Simulation summary

TiNb (Cmmm) was studied in r2SCAN meta-GGA, where its bulk modulus B0 equals 138 GPa.

Within r2SCAN+U, Cu8PdAl15O32 (C2/m) is found to have a bulk modulus B0 of 201 GPa.

Within r2SCAN meta-GGA, monoclinic Li2MgGeO4 (Pc) is found to have a bulk modulus B0 of 86 GPa.

Within r2SCAN+rVV10, Ge3Se4 (R-3m) is found to have a bulk modulus B0 of 44 GPa.

Cd2Sb2O7 (Fd-3m) was studied in r2SCAN meta-GGA, where its bulk modulus B0 equals 178 GPa.

Within r2SCAN meta-GGA, monoclinic TiNb6Mo3 (C2/m) is found to have a bulk modulus B0 of 193 GPa.

orthorhombic PrIr2B2 (Fddd) was studied in r2SCAN meta-GGA, where its bulk modulus B0 equals 202 GPa.

Within r2SCAN meta-GGA, orthorhombic Sc4As3Se (Cmmm) is found to have a bulk modulus B0 of 91 GPa.

Within DFT (PBEsol), monoclinic Hf2Cr2C3 (C2/m) is found to have a bulk modulus B0 of 232 GPa.

orthorhombic PbDyCuSe3 (Pnma) was studied in r2SCAN meta-GGA, where its bulk modulus B0 equals 52 GPa.

monoclinic CoAl7W8O32 (Cm) was studied in r2SCAN+U, where its bulk modulus B0 equals 265 GPa.

Within r2SCAN meta-GGA, monoclinic LiSc16Co24Ir7 (C2/m) is found to have a bulk modulus B0 of 148 GPa.

Pb2Sb2Te5 (P-3m1) was studied in r2SCAN+rVV10, where its bulk modulus B0 equals 35 GPa.

Within r2SCAN+rVV10, HfIn31Sb32 (P-43m) is found to have a bulk modulus B0 of 46 GPa.

Within r2SCAN meta-GGA, Ta2N3 (Ia-3) is found to have a bulk modulus B0 of 288 GPa. Experimentally, Ta2N3 (Pnma) has a bulk modulus of 319 GPa (powder, experimental bulk modulus from cited work).

triclinic CaLu7Nb8C16 (P-1) was studied in r2SCAN meta-GGA, where its bulk modulus B0 equals 213 GPa.

orthorhombic AgCd2InS4 (Pmn21) was studied in r2SCAN meta-GGA, where its bulk modulus B0 equals 59 GPa.

Within r2SCAN+U, monoclinic Ni3Mo2O8(TeO3) (C2/m) is found to have a bulk modulus B0 of 106 GPa.

MgPd6Al8 (R-3) was studied in r2SCAN meta-GGA, where its bulk modulus B0 equals 132 GPa.

triclinic Na4TeO5 (P-1) was studied in r2SCAN meta-GGA, where its bulk modulus B0 equals 66 GPa.

monoclinic Li3Fe2F7 (C2/c) was studied in r2SCAN+U, where its bulk modulus B0 equals 63 GPa.

trigonal Sb4SiSe4 (P-3m1) was studied in r2SCAN+rVV10, where its bulk modulus B0 equals 35 GPa.

Within r2SCAN meta-GGA, rhombohedral Pt3Au2 (R-3m) is found to have a bulk modulus B0 of 213 GPa.

Within r2SCAN+rVV10, RbNdSe2 (R-3m) is found to have a bulk modulus B0 of 39 GPa.